Calculated properties

With DFT (PBEsol), we obtain for Zn₂SiMoO₇ (No. 8) (lattice parameters set to Cd₂SiMoO₇ values) a theoretical direct gap Eg,dir of 2.640 eV.
With DFT (PBEsol), we obtain for Cd2SnS3 (P-3m1) a stiffness matrix element C44 of 35.81 GPa, a νH of 0.320, a speed of sound (longitudinal, polycrystalline) of 4.487 km/s, a polycrystalline transverse sound velocity of 2.308 km/s and a ΘD (elastic) of 279.0 K.
With DFT (PBEsol), we obtain for SnGeSi₆O₁₆ (No. 5) ((010) plane strained biaxially by -2%) a lattice parameter a of 15.55 Å, a lattice parameter b of 7.157 Å, a c-axis length of 7.015 Å, a density of 2.929 g cm⁻³, a mean nearest-neighbour distance of 1.652 Å and a minimum first-shell distance around O of 1.629 Å.
With DFT-LDA, we obtain for Ba₃Cr₂O₈ (No. 166) a theoretical band gap Eg of 0.00 eV.
With DFT (PBEsol), we obtain for Hf₃ZrCN₃ (No. 25) ((001) plane strained biaxially by -3%) a DOS near EF (about ±0.2 eV) of 0.261 states/eV per atom, a strain-induced change in total energy of 40.53 meV atom⁻¹ and a half-trace of the in-plane stress tensor (compression negative) of -19.15 GPa.
Calculations on Rb4WS4 (P-43m) with PET-OMat-S (machine-learned potential) (remark: without LO-TO splitting) yield a highest phonon wavenumber at q = 0 (without LO–TO splitting) of 360 1/cm.
Calculations on NaBiPI (R3m) with PET-OMat-S (machine-learned potential) yield a stiffness matrix element C44 of 15.19 GPa, a νH of 0.270, a speed of sound (longitudinal, polycrystalline) of 3.057 km/s, a polycrystalline transverse sound velocity of 1.716 km/s and a ΘD (elastic) of 182.8 K.
With PET-MAD-S 1.6 (machine-learned potential), we obtain for InGaTe₃ (No. 194) an atomic volume of 32.4 A^3/atom.
Calculations on AgAuS (Cmcm) with optB88-vdW (remark: doubtful: it relaxed to a cell whose proportions differ from the given one's by over 8%) yield an effective mass of electrons of 0.09 m_e.
Calculations on K₃NiF₆ (No. 2) with r2SCAN meta-GGA yield a net spin moment of 0.30 Bohr magnetons per atom.
Calculations on SnSe₂ (No. 72) with GW (G0W0 from PBE) yield a theoretical band gap Eg of 1.91 eV. As measured, SnSe2 (P-3m1) has a band gap of 1.23 eV (piezoreflectance and absorption).
With DFT (PBE), we obtain for ordered In₀.₅Ga₀.₅Te (No. 23) ((010) plane strained biaxially by -2%) a lattice parameter a of 6.866 Å, a lattice parameter b of 8.536 Å, a c-axis length of 8.320 Å, a density of 5.990 g cm⁻³, a mean nearest-neighbour distance of 2.894 Å and a minimum first-shell distance around Ga of 2.690 Å.